Calculated properties

| Crystal | Symmetry | measured | Theory | Result |
|---|---|---|---|---|
| rubidium potassium bromide RbKBr2 | R-3m | - | r2SCAN+rVV10 | computed lowest direct bandgap 4.93 eV |
| Ta3SeI7 | P3m1 | - | r2SCAN+D3 | computed lowest direct bandgap 0.70 eV |
| rubidium tungsten arsenide Rb2WAs2 | Ibam | - | HSE | computed lowest direct bandgap 0.61 eV |
| LiB3O5 (lithium triborate) | Cmc21 | LiB3O5 (Pna21): band gap 7.78 eV (298 K, direct) | HSE | computed lowest direct bandgap 9.74 eV |
| KGaO2 (potassium metagallate) | Ima2 | - | HSE | computed lowest direct bandgap 4.67 eV |
| bismuth aluminum oxide BiAlO4 | I41md | - | r²SCAN | computed lowest direct bandgap 0.31 eV |
| CsAlI4 | P212121 | - | r²SCAN | computed lowest direct bandgap 4.20 eV; computed band gap with SOC 4.00 eV |
| lanthanum titanium tantalum oxide LaTiTaO6 | Cc | - | HSE | computed lowest direct bandgap 5.31 eV |
| strontium iron aluminum oxide Sr2FeAlO5 | Ima2 | - | r2SCAN+U | computed lowest direct bandgap 2.24 eV |
| lithium magnesium nitride Li7MgN3 | R-3m | - | HSE | computed lowest direct bandgap 3.65 eV |
| Y3Au3Bi4 intermetallic | I-43d | - | HSE | computed lowest direct bandgap 0.88 eV |
| KAsO3 (potassium metaarsenate) | C2221 | - | HSE | computed lowest direct bandgap 5.62 eV; density 2.96 g/cm^3; formation energy with respect to competing phases 27 meV/atom |
| In2RbCl2F5 | I4/mmm | - | HSE | computed lowest direct bandgap 3.21 eV |
| Ag2SnTe3 | Cc | - | HSE | computed lowest direct bandgap 0.41 eV |
| sodium zinc phosphide NaZnP | P63/mmc | - | HSE | computed lowest direct bandgap 1.93 eV |
| sodium manganese iodide Na2Mn5I12 | P2/m | - | r2SCAN+U | computed lowest direct bandgap 3.15 eV |
| manganese vanadium fluoride MnVF6 | R-3 | - | r2SCANh | computed lowest direct bandgap 1.71 eV; density 3.46 g/cm^3 |
| potassium lithium aluminum hydride K2LiAlH6 | R-3m | - | HSE | computed lowest direct bandgap 4.05 eV |
| barium tin bromide Ba2SnBr6 | P-3m1 | - | HSE | computed lowest direct bandgap 3.42 eV |
| LiNH3I | Cmc21 | - | HSE | computed lowest direct bandgap 5.16 eV |
| HgKBO3 | P21/m | - | HSE | computed lowest direct bandgap 3.32 eV |
| ZnBe2MoN4 | I-4 | - | HSE | computed lowest direct bandgap 3.28 eV |
| K2BiBS4 | P21/m | - | HSE | computed lowest direct bandgap 2.69 eV |
| cesium gold tantalum telluride CsAu2TaTe4 | P2 | - | HSE | computed lowest direct bandgap 1.93 eV |
| K2ThI6 | P-31m | - | HSE | computed lowest direct bandgap 4.39 eV |
| ScCa4SbSe4 | I4/m | - | HSE | computed lowest direct bandgap 1.75 eV |
| Mn2NaAsTe | P3m1 | - | r2SCAN+rVV10 | computed lowest direct bandgap 1.03 eV |
| FeNbO4 (iron(III) niobate) | I41md | FeNbO4 (alloy, Pbcn): band gap 2.08 eV (photoelectrochemical spectral response) | r2SCAN+U | computed lowest direct bandgap 2.51 eV |
| YBiCl6 | P-3 | - | HSE | computed lowest direct bandgap 4.77 eV |
| lanthanum zinc vanadium oxide La2ZnVO6 | P21/c | - | r2SCAN+U | computed lowest direct bandgap 1.14 eV |
| BaO2 | P63/mmc | - | HSE | computed lowest direct bandgap 4.60 eV |
| Li2SiSe3 | Cmc21 | - | HSE | computed lowest direct bandgap 3.47 eV |